Sr2P2Se6 (P21/c): theory against experiment

Volume. Measurements give 26.68 Å³/atom (diffraction). Calculations give 28 Å³/atom with MACE-MPA-0 (machine-learned potential), 25.94 Å³/atom with DFT (PBEsol), 27.34 Å³/atom with PET-MAD-S 1.6 (machine-learned potential), 26.23 Å³/atom with HSEsol, 26.68 Å³/atom with r2SCAN+rVV10, 27.41 Å³/atom with DFT (r2SCAN), 27.54 Å³/atom with hybrid DFT (HSE06) and 27.81 Å³/atom with DFT (PBE).